With r²SCAN, we obtain for ScGaSi2O7 (C2) (remark: doubtful: the cell and its end members may not have kept one structure) an E_mix (ref. Sc2Si2O7 and Ga2Si2O7, both C2/m) of 5.262 meV atom⁻¹. With vdW-DF, we obtain for a neutral Ta-site vacancy (V_Ta) in HfZrTa2Te8 (P-3m1) (36-atom cell, from the pure elements) (remark: doubtful: it includes the strain energy of another functional's geometry) a defect formation enthalpy ΔHf of 1.16 eV. Calculations on RbK2H2F (I4/mmm) with PBEsol yield an electron effective mass of 0.85 mₑ. Calculations on Cd3In2O6 (R3m) with PBEsol yield a heat of formation of -1.26 eV atom⁻¹. Calculations on a slab model of the (001) surface of Ti5O2 (about 8 Å thick, with Hf for the outermost Ti) with HISS yield a calculated electronic band gap of 0.00 eV. Calculations on a neutral Cu interstitial in vacancy-ordered double perovskite K2TiCl6 (Fm-3m) (36-atom cell, from the pure elements) with SevenNet-l3i5 (machine-learned potential) yield a defect formation enthalpy ΔHf of 0.91 eV. With HISS, we obtain for CdZn2S3 (Imm2) a calculated electronic band gap of 3.24 eV. With HSE06, we obtain for Br-site Se (Se_Br) in Cs2MoBr6 (Fm-3m) (1 in 24) an average DOS within approximately ±0.4 eV of the Fermi level of 0.008 states/eV per atom, a net magnetic moment of the simulation cell (spin only) of 7 μ_B and a maximum local spin moment of 1.646 μ_B. With r²SCAN, we obtain for Au-site Ni (Ni_Au) (next to 4 Au and 8 Pd) in TiPd4Au3 (C2/m) (1 in 12) a lattice parameter a of 5.684 Å, a cell parameter along the b axis of 5.684 Å, a c of 8.247 Å, a mean dopant–neighbour distance over the 12 closest atoms of 2.804 Å and a ΔV_atom/V_atom of -1.293 %. Calculations on the (10-10) surface plane of Fe5Si (P-3m1) (6.8 Å film) with r2SCAN+SOC (remark: doubtful: it includes the strain energy of another functional's geometry) yield an E_surf of 2.52 J m⁻². With EAM (force field), we obtain for the (110) surface plane of Fe3Co2Ni3 (P4mm) (3.4 Å film) an E_surf of 1.83 J m⁻². With MACE-MPA-0 (machine-learned potential), we obtain for copper diselenide (P63/mmc) a heat of formation of -0.08 eV atom⁻¹. Measurements on CuSe2 (Pnnm) find a formation enthalpy of -43.1 kJ/mol (powder, 298.15 K, calorimetry). With r²SCAN, we obtain for the (0001) surface plane of ZrCu3 (P63/mmc) (8.4 Å film) a WF of 4.27 eV. With LDA, we obtain for zinc-blende MgSe (F-43m) a calculated electronic band gap of 2.39 eV. Experiment gives it a band gap of 4.0 eV (zincblende). With MACE-MPA-0 (machine-learned potential), we obtain for a neutral Pd-site vacancy (V_Pd) in CaPdNi3B (P6/mmm) (36-atom cell, from the pure elements) a defect formation enthalpy ΔHf of 1.44 eV. With HSE06, we obtain for a two-dimensional crystal of Pt2SSe3 a calculated widest band gap in the vicinity of the Fermi level of 1.990 eV and a calculated energy of the lowest unoccupied state relative to the highest occupied state of 1.990 eV. With HSE06, we obtain for Mn substituting for Ti (next to 2 Ir and 6 Ru) in Ti6Ru5Ir (Immm) (1 in 12) an average DOS within approximately ±0.4 eV of the Fermi level of 0.141 states/eV per atom, a near-EF spin polarization of -6.43 %, a net magnetic moment of the simulation cell (spin only) of 4.839 μ_B and a maximum local spin moment of 4.308 μ_B. With PBEsol, we obtain for La3CrAl3Ge2 (P-62m) a polycrystalline transverse sound velocity of 3.022 km s⁻¹ and a Debye temperature derived from elastic moduli of 355.9 K. With PBEsol, we obtain for a (110) film of SrCd2 (about 11 Å thick) a calculated electronic band gap of 0.00 eV. Calculations on Ru-site Co (Co_Ru) (site 2 of 4) in Ru7Ni3 (P-6m2) (14.3% Co) with WC yield an average DOS within approximately ±0.4 eV of the Fermi level of 1.230 states/eV per atom, a near-EF spin polarization of -13.36 %, a net magnetic moment of the simulation cell (spin only) of 1.902 μ_B and a maximum local spin moment of 0.954 μ_B. With r²SCAN, we obtain for the (010) surface plane of LaO2 (Amm2) (3.7 Å film) an E_surf of 0.84 J m⁻². Calculations on LiBaInCl6 (P312) with BEEF-vdW (remark: doubtful: it includes the strain energy of another functional's geometry) yield a heat of formation of -1.90 eV atom⁻¹. Calculations on Cu substituting for Ru in W2RuNi (P4/mmm) (1 in 8) with r2SCAN+SOC yield an average DOS within approximately ±0.4 eV of the Fermi level of 0.582 states/eV per atom. With LDA, we obtain for P substituting for S in Ag2MnGeS4 (I-4) (1 in 16) (remark: doubtful: it includes the strain energy of another functional's geometry) a substitutional energy of 1.43 eV. Calculations on Ni6CuGe (P-6m2) with MS-PBEl yield an average DOS within approximately ±0.4 eV of the Fermi level of 0.899 states/eV per atom, a near-EF spin polarization of -47.54 % and a maximum local spin moment of 0.453 μ_B. Calculations on the (100) surface plane of CaAuIn (Pnma) (14.6 Å film) with HSE12 (remark: doubtful: it includes the strain energy of another functional's geometry) yield an E_surf of 0.91 J m⁻². With PET-OMAD-S (machine-learned potential), we obtain for the (11-20) surface of Mg2CdHgTe4 (P3m1) (4.6 Å film) an E_surf of 0.24 J m⁻². With TM, we obtain for Mg-site Ag (Ag_Mg) in spinel magnesium orthogermanate (1 in 16) a net magnetic moment of the simulation cell (spin only) of 0.999 μ_B and a maximum local spin moment of 0.415 μ_B. Calculations on neutral Cu on the Si site (Cu_Si) (site 1 of 4) in La2NiCuSi4 (Amm2) (32-atom cell, from the pure elements) with r²SCAN yield a defect formation enthalpy ΔHf of 1.04 eV. Calculations on Pd-site Li (Li_Pd) (next to 6 Co and 6 Pd) in Fe2Co3Pd3 (P3m1) (8.33% Li) with HSE06 yield an average DOS within approximately ±0.4 eV of the Fermi level of 0.322 states/eV per atom, a near-EF spin polarization of -38.96 %, a net magnetic moment of the simulation cell (spin only) of 53.42 μ_B and a maximum local spin moment of 3.390 μ_B. Calculations on Mo-site Bi (Bi_Mo) (site 1 of 2) in WMoS3Se (Imm2) (1 in 4) with r2SCAN+rVV10 (remark: doubtful) yield a net magnetic moment of the simulation cell (spin only) of 0.242 μ_B and a maximum local spin moment of 0.128 μ_B. With rVV10, we obtain for Ta substituting for Ti (site 2 of 3) in MgTi5Ni6 (C2/m) (1 in 10) an average DOS within approximately ±0.4 eV of the Fermi level of 1.068 states/eV per atom.